Computed values

ScAl2BN4 (Pm), with the lattice vectors of GaAl2BN4 / PBE0 / calculated band gap 5.23 eV
LiPt (P2_13) / GGA-PBEsol / calculated band gap 0.00 eV
Nb3W2Mo (P3m1) / GGA-PBE / calculated band gap 0.00 eV
Sr2HfRuO6 (C2/m), -0.5% biaxial strain in the (100) plane / GGA-PBEsol / calculated band gap 0.00 eV
ZnSnGe2O4 (I4mm) / r2SCAN+rVV10 / calculated band gap 0.86 eV
rutile stannic oxide, ε_biax = +2% in the (001) plane, all other strains zero / HSE06@PBE / calculated band gap 1.99 eV; vs expt.: unstrained SnO2 (tetragonal, P42/mnm): band gap 3.6 eV
MgZnO2 (P3m1), +0.8% [0001] uniaxial strain / HSE06@PBE / calculated band gap 3.44 eV; vs expt.: MgZnO2 (alloy, P63mc): band gap 4.5 eV (film)
TiSn2SiO8 (P-1) / HSE / calculated band gap 3.61 eV
magnesite (MgCO3) (R-3c) / GGA-PBEsol / calculated band gap 5.01 eV
GaAlNP (P3m1), -2% biaxial strain parallel to (0001) / r²SCAN / calculated band gap 0.00 eV
TaNbO5 (Pm) / PBE+U / calculated band gap 1.82 eV
AlBO3 (aluminium orthoborate) (R-3c), with the lattice vectors of FeBO3 / DFT-LDA / calculated band gap 5.09 eV
Zn2SSe (P3m1) / HSE / calculated band gap 2.54 eV
monoclinic Nb6C5 (C2/m), -1.2% uniaxial strain along [100] / revPBE / calculated band gap 0.00 eV; vs expt.: unstrained Nb6C5 (phase not stated): band gap 0 eV (a metal, no gap)
Mo4SSe7 (P3m1), ε_biax = +1% in the (0001) plane, all other strains zero / HSE06@PBE / calculated band gap 1.03 eV
MgCd2SeTe2 (P3m1) / HSE06@PBE / calculated band gap 1.63 eV